DFT (LDA) run on MgBeSi2As4 (I-4, #82), -1% (001) biaxial strain finished: atomic volume = 20 A^3/atom
DFT-PBEsol run on CdInAsS (R3m, #160) finished: atomic volume = 27 A^3/atom
MACE-MPA-0 (machine-learned potential) run on GdInS2 (R-3m, #166) finished: atomic volume = 27 A^3/atom
DFT-PBEsol run on MnFe2Al3 (Cmmm, #65), under 8 GPa pressure finished: atomic volume = 11 A^3/atom
PET-OMat-S (machine-learned potential) run on Rh4CuAl5 (P4/mmm, #123), +2.4% (001) biaxial strain finished: atomic volume = 14 A^3/atom
rVV10 run on C24H18N6 (P-1, #2), under 1 GPa pressure finished: atomic volume = 9 A^3/atom; vs measured: C24H18N6 (P-1) at ambient pressure: volume = 10.20 Å³/atom (298 K, diffraction)
rev-vdW-DF2 run on ZrS3 (Cmcm), +1.5% uniaxial strain along [001] finished: atomic volume = 21 A^3/atom
PET-MAD-S 1.6+D3(BJ) (machine-learned potential) run on CSe2 (carbon diselenide) (P42/mnm, #136), under 4 GPa pressure finished: atomic volume = 23 A^3/atom
PET-MAD-S 1.6+D3(BJ) (machine-learned potential) run on AuCl3 (gold(III) chloride) (P21/c, #14), under 1 GPa pressure finished: atomic volume = 24 A^3/atom; vs measured: AuCl3 (P21/c) at ambient pressure: volume = 26.81 Å³/atom (diffraction)
hybrid DFT (HSE06) run on Ta2IrAl5 (C2/m, #12), +2.4% uniaxial deformation along [010] finished: atomic volume = 16 A^3/atom
MACE-MPA-0+D3(BJ) (machine-learned potential) run on C16H10ZnN4S4 (C2, #5), -1% (010) biaxial strain (remark: doubtful: it relaxed to a cell whose proportions differ from the given one's by over 8%) finished: atomic volume = 12 A^3/atom
r2SCAN+D3(BJ) run on C26H12F2N2O4 (P21/c), at 2 GPa finished: atomic volume = 9 A^3/atom; vs measured: C26H12F2N2O4 (P21/c) at ambient pressure: volume = 10.64 Å³/atom (295 K, diffraction)